DFT results

HSE06 run on Rb2CdFCl3(100) slab (space group No. 71), 11.1 Å thick finished: computed direct gap E_g,dir = 5.033 eV
HSE06 run on AgCuIn2Te4(100) slab (space group No. 121), 12.6 Å thick finished: average nearest-neighbor distance = 2.655 Å, geometric slab thickness excluding atomic radii = 13.36 Å, smallest interatomic separation = 2.560 Å
LDA run on ordered InP0.25As0.75 (space group No. 166) finished: computed E_gap = 0.00 eV
SevenNet-0 (machine-learned potential) run on La3Ti2N6 (space group I4/mmm), (101) surface, 3.9 Å film finished: surface energy = 0.91 J/m2
r2SCAN+rVV10 run on Cu2MoBr6 (space group No. 148), free-standing 2D crystal, thickness 1 layer finished: computed E_gap = 0.00 eV
SOGGA11 run on PtPd6Ag (space group No. 123), Cu on the Pt site, 1 in every 4 substituted finished: electronic density of states near the Fermi level (within about 0.4 eV) = 1.395 states/eV per atom
r2SCAN run on CuPN2 (space group No. 122), Ru on the Cu site, x_Ru = 6.25% finished: M_tot per cell = 1 μB, largest single-site spin moment (m_max) = 0.621 μB
rev-vdW-DF2 run on NbPtPd4 (space group Cmmm) finished: electronic density of states near the Fermi level (within about 0.2 eV) = 0.725 states/eV per atom
MACE-MPA-0 (machine-learned potential) run on Y8CuAu5Zn2 (space group No. 139) finished: aggregate shear-wave velocity V_S = 1.981 km/s, Debye temperature from elastic constants = 231.2 K
LDA run on HfS3 (space group No. 11) finished: computed largest energy gap near the Fermi level = 0.779 eV, computed HOMO-LUMO energy gap ΔE_HL = 0.779 eV; vs lab value: band gap = 2.45 eV (monoclinic P2_1/m, single crystal, UV-VIS absorption)
PET-MAD-S 1.6 (machine-learned potential) run on ordered V2Al2.5Ga0.5 (space group No. 2) finished: VRH shear modulus G = 88.04 GPa, isotropic Young's modulus in the Voigt–Reuss–Hill (VRH) scheme = 216.0 GPa, Γ-point frequency of the computational cell's topmost phonon branch = 398.7 1/cm, energy relative to the composition-weighted average of V2Al3 and V2Ga3 in their C2/m forms = -4.493 meV/atom, ν_VRH = 0.227, polycrystalline longitudinal elastic wave velocity v_l = 7.278 km/s
TASK run on KZnP(11-20) slab (space group No. 187), 12.1 Å thick finished: electron affinity (EA) = 0.95 eV
PBEsol run on FeNbF6 (space group No. 225), neutral missing Fe atom, vs. pure elements, 32 atoms/cell finished: energy of formation = -1.50 eV
PBEsol run on SrMgAu2Ge2(11-20) slab (space group No. 164), 4.4 Å thick finished: work function = 4.07 eV
SevenNet-l3i5 (machine-learned potential) run on SrMg2Ti2O7 (space group Imm2), neutral Sr interstitial, 24-atom cell, from the pure elements finished: energy of formation = 3.81 eV
rMS-RPBEl run on RhPt(10-11) slab (space group No. 166), 9.4 Å thick finished: electronic density of states near the Fermi level (within about 0.2 eV) = 1.711 states/eV per atom
PBEsol run on Y3ScIn4, (110) slab, roughly 10 Å in thickness, outermost In sites occupied by Zn finished: average nearest-neighbor distance = 3.015 Å, geometric thickness (center to center of the outermost atoms) = 7.696 Å, minimum distance d_min from a substitution site to any atom in the rest of the slab = 2.808 Å
HSE06 run on ordered Hf0.5Zr0.5B2 (space group No. 191) finished: computed E_gap = 0.00 eV
PBEsol run on Mg2HfO4 (space group No. 227) finished: computed largest energy gap near the Fermi level = 4.367 eV, computed HOMO-LUMO energy gap ΔE_HL = 4.367 eV
PBEsol run on Ca5P3H (space group P63/mcm), neutral H vacancy, 36-atom cell, from the pure elements finished: energy of formation = 1.26 eV
r2SCAN run on NaRuPb2O6 (space group No. 14) finished: electronic density of states near the Fermi level (within about 0.4 eV) = 0.210 states/eV per atom, spin polarisation in the vicinity of the Fermi level = -0.77 %, largest single-site spin moment (m_max) = 1.205 μB
r2SCAN run on thortveitite (Sc2Si2O7) (space group No. 12), Re on the Sc site, 1 in every 8 substituted finished: M_tot per cell = 2 μB
PBEsol run on AgCu6Ga (space group No. 38) finished: electronic density of states near the Fermi level (within about 0.4 eV) = 0.276 states/eV per atom
r2SCAN+D3(BJ) run on TiSn4S9Se (space group No. 8), free-standing 2D crystal, 2L finished: electron affinity (EA) = 5.84 eV
HSE06 run on PbZrF6 (space group No. 67) finished: average volume per atom = 14.3 Å³ per atom
PBEsol run on BaCa2MgSe4 (space group No. 63), I on the Se site (next to 2 Mg), x_I = 12.5% (remark: doubtful) finished: M_tot per cell = 0.364 μB, largest single-site spin moment (m_max) = 0.069 μB
TM run on InGa5Al2P8 (space group No. 6), neutral H in an interstitial position, vs. pure elements, 32 atoms/cell (remark: doubtful: it includes the strain energy of another functional's geometry) finished: energy of formation = 1.89 eV
PBEsol+D3 run on Cd2Zn6S5Se3 (space group No. 156), neutral missing S atom (site 3 of 5), vs. pure elements, 48 atoms/cell (remark: doubtful: it includes the strain energy of another functional's geometry) finished: energy of formation = 4.57 eV
vdW-DF-cx run on Ca3PdAg2 (space group No. 123) finished: electronic density of states near the Fermi level (within about 0.4 eV) = 0.556 states/eV per atom
HSE12s run on Ge3As2P (space group C2/m), sheet, 1 layer finished: IP = 5.90 eV
PBEsol run on Ir2O2F3(001) slab (space group No. 15), 8.1 Å thick finished: work function = 6.20 eV
optB86b-vdW run on BiTe2 (space group C2/m), sheet, 2 layers finished: IP = 4.68 eV